Computed values

We ran PBEsol+DMFT on Co2Si2Ge in P-3m1 and found that its largest long-lived d-shell local moment in the paramagnetic state is 0.053 Bohr magnetons, its largest unscreened (instantaneous) d-shell local moment is 1.305 Bohr magnetons and its QP mass enhancement is 1.195.
When orthorhombic BaS<sub>3</sub> in Aea2, #41 (-1.2% uniaxial strain along [010]) is calculated with LDA, the average volume per atom is 25.9 Å^3/atom. In the lab, unstrained BaS3 (P21212) shows a volume of 24.16 Å³/atom (diffraction).
We ran r2SCAN on hexagonal La<sub>2</sub>GaSn<sub>2</sub>Ge in P-6m2, #187 and found that its mean density of states in a window of roughly ±0.2 eV centred on E<sub>F</sub> is 0.534 states/eV per atom, its unscreened plasma energy averaged over polarisation directions is 3.832 eV, its basal-plane Drude plasma energy ħω_p is 4.065 eV, its ħω_p,c is 3.317 eV, its mean ρ<sub>0</sub> × λ over crystal directions is 18.76 10⁻¹⁶ Ω m² and its bulk resistivity × MFP, basal plane is 17.27 10⁻¹⁶ Ω m².
When cubic In<sub>2</sub>O<sub>3</sub> is calculated with evGW0@PBEsol, the computed bandgap energy is 1.86 eV. As measured, In2O3 (Ia-3) has an optical gap of 3.7 eV (roughly, the onset of strong absorption, above a weak onset, at an unstated temperature).